DFT results

Within PBE, orthorhombic Fe2O8TaV (No. 38) is found to have an average volume per atom of 12.9 Å³ per atom.
Within MACE-MPA-0 (machine-learned potential), monoclinic ordered PbSe0.6Te0.4 (No. 12) is found to have an average volume per atom of 32.3 Å³ per atom.
Within BLYP, trigonal N6NbTa4V (No. 143) is found to have an average volume per atom of 11.6 Å³ per atom.
BaGeF6 (R-3m) was studied in PET-OMat-S (machine-learned potential), where its average volume per atom equals 14.6 Å³ per atom. Experiment gives it a volume of 13.63 Å³/atom (diffraction).
Within LDA, orthorhombic NbW (No. 65) is found to have an average volume per atom of 16.2 Å³ per atom.
Within rev-vdW-DF2, CdPb3O4 (P4mm) is found to have an average volume per atom of 19.2 Å³ per atom.
orthorhombic HfN8Ti6Zr (No. 38) was studied in SevenNet-0 (machine-learned potential), where its average volume per atom equals 10.3 Å³ per atom.
rhombohedral Cd2S3Se2Zn3 (No. 160) was studied in Stillinger-Weber (force field), where its average volume per atom equals 23.0 Å³ per atom.